Simulation summary

NbIr3 (Pm-3m), +2.25% biaxial strain in the (001) plane by LDA (VWN) => density of states N(E) averaged over approximately EF ± 0.2 eV 0.445 states/eV per atom, mean carrier speed at the Fermi energy 5.727 10⁵ m/s
GeO2 (Pna21, no. 33) by r²SCAN (remark: doubtful: two programs disagree under PBEsol) => mean atomic volume 15 Å³/atom [measured: GeO2 (P42/mnm): volume = 9.21 Å³/atom (diffraction)]
ZrTe2 (Fd-3m), on the lattice of TiTe2 by HSE (remark: without LO-TO splitting) => highest Γ-point phonon frequency 235 1/cm
BeCdSe2 (Pmc21, no. 26) by GGA-PBEsol => mean atomic volume 22 Å³/atom
Ni3AuSn2 (P6/mmm, no. 191), lattice fixed to that of Ni3InSn2 by rSCAN => net magnetic moment μ 0.0 Bohr magnetons per atom
Hf2MoFe (Fm-3m, no. 225) by HSE => wavenumber of the lowest-lying optical phonon at the Brillouin zone centre (negative if imaginary) 147.9 1/cm
Ba2Cu3AgO4 (C2/m, no. 12), ε_[010] = +1%, uniaxial by optPBE-vdW => calculated minimum direct band gap 1.645 eV
Mg3BN3 (P63/m, no. 176), at a pressure of 9 GPa by r²SCAN => mean atomic volume 9 Å³/atom [measured: Mg3BN3 (P63/mmc) at ambient pressure: volume = 12.46 Å³/atom (diffraction)]
ScAlN2 (R3m), at 6 GPa by GGA-PBEsol (remark: without LO-TO splitting) => highest Γ-point phonon frequency 718 1/cm
BNbO4 (I-4) by r²SCAN (remark: doubtful) => orientationally averaged effective hole mass (harmonic average) 2.092 mₑ
BiF3 (Cmcm, no. 63) by GGA-PBEsol => mean atomic volume 14 Å³/atom [measured: BiF3 (Fm-3m): volume = 12.10 Å³/atom (295 K, diffraction)]
CsRb3Br3I (Amm2) by GGA-PBEsol => vt (polycrystal) 1.305 km/s, θD from the mean sound velocity 122.8 K
Mg2Cu3S4Te (R3m, no. 160), ε_[0001] = -3%, uniaxial by PBEsol+DMFT => maximum dynamically screened moment of a d shell in the paramagnetic state 0.042 μB, max. instantaneous d moment 0.538 μB, quasi-particle mass in units of the bare band mass 1.030
Ca2Pb3Bi2O2 (P-4m2) by r²SCAN => formation energy from the elements -1.0 eV/atom
Rb2MnI4 (I4/mmm, no. 139) by rMS-RPBEl => largest local magnetic moment (spin contribution) 4.439 μB
TlErTe2 (R-3m, no. 166) by r²SCAN (remark: not the ground state; doubtful: the cell isn't fully relaxed) => formation energy from the elements -1.4 eV/atom